PBE run on 1H-CaAlSi (11-20) surface (space group #187), slab thickness = 16.8 Å finished: computed band gap = 0.00 eV [experiment: bulk CaAlSi (P-6m2): band gap = 0 eV (a metal, no gap)]